First-principles data

magnesium yttrium scandium arsenide MgY2ScAs [P4/mmm] / BLYP (remark: without LO-TO splitting) / top zone-centre optical mode: 355 1/cm
Al2BPAs2 [P3m1] / PET-MAD-S 1.6 (machine-learned potential) (remark: without LO-TO splitting) / top zone-centre optical mode: 654 1/cm
H5NCl2 [Imm2] / PBEsol+D3(BJ) (remark: without LO-TO splitting) / top zone-centre optical mode: 3187 1/cm
sodium silver titanium selenide Na2Ag2TiSe4 [C222] / r²SCAN (remark: without LO-TO splitting) / top zone-centre optical mode: 324 1/cm
indium(I) selenide (In2Se) [C2/m], using the In2Te cell parameters / PBEsol (remark: without LO-TO splitting) / top zone-centre optical mode: 120 1/cm
Ca2CdIBr5 [Cm], +1.2% [010] uniaxial strain / rVV10 (remark: without LO-TO splitting) / top zone-centre optical mode: 226 1/cm
Zn4TaPN6 [Cm], using the Zn4AsPN6 cell parameters / MACE-MPA-0 (machine-learned potential) (remark: without LO-TO splitting) / top zone-centre optical mode: 859 1/cm
SrRh2B2N [I4/mmm] / HSE06 (remark: without LO-TO splitting) / top zone-centre optical mode: 1191 1/cm
B2NP [P3m1], ε_biax = +2% in the (10-10) plane / PBEsol (remark: without LO-TO splitting) / top zone-centre optical mode: 916 1/cm
chlorine (Cl) [Cmce] / rVV10 (remark: without LO-TO splitting) / top zone-centre optical mode: 435 1/cm; vs expt.: highest zone-centre phonon 540 cm⁻¹ (15 K, Raman spectroscopy)
Al2ZnGeO6 [R3], using the Sc2ZnGeO6 cell parameters / HSE06 (remark: without LO-TO splitting) / top zone-centre optical mode: 614 1/cm
Li2SnSTe2 [P3m1] / PBEsol (remark: without LO-TO splitting) / top zone-centre optical mode: 282 1/cm